How well do first-principles methods describe CsUVO6 (P21/c)?

### Volume
| source | value | notes |
|---|---|---|
| lab | 17.35 Å³/atom | diffraction |
| lab | 17.31 Å³/atom | diffraction |
| r2SCAN+rVV10 | 17.09 Å³/atom | calculated |
| DFT (r2SCAN) | 17.64 Å³/atom | calculated |

### Density
| source | value | notes |
|---|---|---|
| lab | 5.51 g/cm³ | margaritasite |
| DFT (r2SCAN) | 5.42 g/cm³ | calculated |
| r2SCAN+rVV10 | 5.59 g/cm³ | calculated |